Ta2Co (I4/mcm), Pb(Ta) center, 6.25% Pb; r2SCAN; lattice parameter a: 6.109 Å; unit-cell parameter c: 4.986 Å; average bond length at the dopant site (15 nearest neighbors): 3.032 Å; atomic volume change ΔΩ/Ω_0: 1.380 %
Zr2InN (P21/m), P substituting for N, 1 in 8; r2SCAN; lattice parameter a: 3.301 Å; unit-cell edge length b: 4.707 Å; unit-cell parameter c: 9.270 Å; average bond length at the dopant site (6 nearest neighbors): 2.466 Å; atomic volume change ΔΩ/Ω_0: 2.790 %
ScTa2Ga4 (I4/mmm); r2SCAN; lattice parameter a: 6.606 Å; unit-cell parameter c: 5.493 Å; ρ: 9.501 g/cm^3; mean nearest-neighbor separation: 2.684 Å; minimum nearest-neighbour distance: 2.619 Å
TiNi2Si6 (P-3m1), Sc(Ti) center, 1 in 4; r2SCAN; lattice parameter a: 3.704 Å; unit-cell parameter c: 10.80 Å; average bond length at the dopant site (8 nearest neighbors): 2.707 Å; atomic volume change ΔΩ/Ω_0: 1.260 %
Sn3S4Se2 (P3m1), Sb substituting for Se (site 1 of 2), 12.5% Sb; r2SCAN+D3(BJ); lattice parameter a: 3.713 Å; unit-cell parameter c: 18.40 Å; average bond length at the dopant site (3 nearest neighbors): 2.898 Å; atomic volume change ΔΩ/Ω_0: 1.346 %
CoCu6 (R-3m), Ag(Cu) center (site 1 of 3), 4.17% Ag; PBEsol; lattice parameter a: 2.519 Å; unit-cell parameter c: 43.51 Å; average bond length at the dopant site (12 nearest neighbors): 2.561 Å; atomic volume change ΔΩ/Ω_0: 1.927 %
ordered Hf1.5Ti0.5N (Amm2); r2SCAN; lattice parameter a: 3.193 Å; unit-cell edge length b: 7.513 Å; unit-cell parameter c: 7.272 Å
TaCo2 (Fd-3m); PBEsol; lattice parameter a: 6.638 Å; ρ: 13.57 g/cm^3; mean nearest-neighbor separation: 2.482 Å; average distance from Co to its 6 nearest neighbors: 2.347 Å; vs experimental value: a = 6.732 Å (MgCu2 type (C15)); TaCo2 (α, MgZn2 type, P63/mmc): density 12.73 g/cm³ (X-ray density, X-ray diffraction)
ScHfN (P3m1); r2SCAN; lattice parameter a: 3.221 Å; unit-cell parameter c: 5.262 Å; ρ: 8.337 g/cm^3; mean nearest-neighbor separation: 2.231 Å; minimum nearest-neighbour distance: 2.227 Å
EuH2 (Pnma); PBEsol; lattice parameter a: 5.933 Å; unit-cell edge length b: 3.628 Å; unit-cell parameter c: 6.902 Å; ρ: 6.885 g/cm^3; mean nearest-neighbor separation: 2.345 Å; minimum nearest-neighbour distance: 2.286 Å; vs experimental value: a = 6.239, b = 3.796, c = 7.196 Å (diffraction, on the paper's own axes)
VWMoMn (F-43m), Ti(V) center, 1 in 8; r2SCAN (remark: doubtful: the cells may be in different spin or electronic states, so their differences needn't come from the stated change); lattice parameter a: 6.128 Å; average bond length at the dopant site (8 nearest neighbors): 2.673 Å; atomic volume change ΔΩ/Ω_0: 4.446 %
MoRu4Al3 (I4/mmm); r2SCAN; lattice parameter a: 4.258 Å; unit-cell parameter c: 12.04 Å
Mn2AlB2 MAB phase (Cmmm), Pd substituting for Mn, 1 in 10; PBEsol; lattice parameter a: 2.905 Å; unit-cell edge length b: 11.11 Å; unit-cell parameter c: 2.817 Å; average bond length at the dopant site (6 nearest neighbors): 2.321 Å; atomic volume change ΔΩ/Ω_0: 2.949 %
In5GaP4As2 (P-4m2), Ge substituting for In (next to 2 As and 2 P), 1 in 10; r2SCAN; lattice parameter a: 4.158 Å; unit-cell parameter c: 17.68 Å; average bond length at the dopant site (4 nearest neighbors): 2.475 Å; atomic volume change ΔΩ/Ω_0: -0.676 %
CaGe4O9 (C2); HSE06; lattice parameter a: 7.219 Å; unit-cell edge length b: 11.13 Å; unit-cell parameter c: 4.713 Å; ρ: 4.634 g/cm^3; mean nearest-neighbor separation: 1.799 Å; β (conventional cell): 116.1 °; vs experimental value: CaGe4O9 (hexagonal): density 4.61 g/cm³
TaPd (P4/nmm), Ca(Ta) center, 1 in 16; r2SCAN; lattice parameter a: 3.293 Å; unit-cell parameter c: 6.125 Å; average bond length at the dopant site (14 nearest neighbors): 3.040 Å; atomic volume change ΔΩ/Ω_0: 1.284 %
monoclinic NiWO4, As(W) center, 12.5% As; r2SCAN (remark: not the ground state); lattice parameter a: 4.551 Å; unit-cell edge length b: 5.618 Å; unit-cell parameter c: 4.884 Å; average bond length at the dopant site (6 nearest neighbors): 1.870 Å; atomic volume change ΔΩ/Ω_0: -1.817 %
Sr2Ag4Te3S (Amm2); HSE06 (remark: doubtful: two programs disagree under PBEsol); lattice parameter a: 6.132 Å
DyTi2Ga4 (I4/mmm); PBEsol; lattice parameter a: 6.677 Å; unit-cell parameter c: 5.382 Å; ρ: 7.433 g/cm^3; mean nearest-neighbor separation: 2.682 Å; average distance from Ga to its 9 nearest neighbors: 2.769 Å; vs experimental value: a = 6.717, c = 5.482 Å (YbMo2Al4 type)
HfS3 (P21/m), Mo substituting for Hf, 1 in 8; r2SCAN+rVV10; lattice parameter a: 5.071 Å; unit-cell edge length b: 3.548 Å; unit-cell parameter c: 9.035 Å; average bond length at the dopant site (8 nearest neighbors): 2.534 Å; atomic volume change ΔΩ/Ω_0: -1.462 %
ordered BeS0.5Se0.5 (P-4m2), As(S) center, 12.5% As; r2SCAN; lattice parameter a: 3.563 Å; unit-cell parameter c: 5.021 Å; average bond length at the dopant site (4 nearest neighbors): 2.216 Å; atomic volume change ΔΩ/Ω_0: 1.036 %
YHBr2 (R3m); r2SCAN+D3(BJ); lattice parameter a: 3.816 Å; unit-cell parameter c: 21.09 Å
Sc3Co2Pd (P4/mmm), Zn(Co) center, 1 in 8; r2SCAN; lattice parameter a: 3.206 Å; unit-cell parameter c: 9.677 Å; average bond length at the dopant site (8 nearest neighbors): 2.797 Å; atomic volume change ΔΩ/Ω_0: 1.503 %
4Hc-TaSe2; r2SCAN+D3(BJ); lattice parameter a: 3.447 Å; unit-cell parameter c: 25.65 Å; vs experimental value: a = 3.434 Å (4Hc)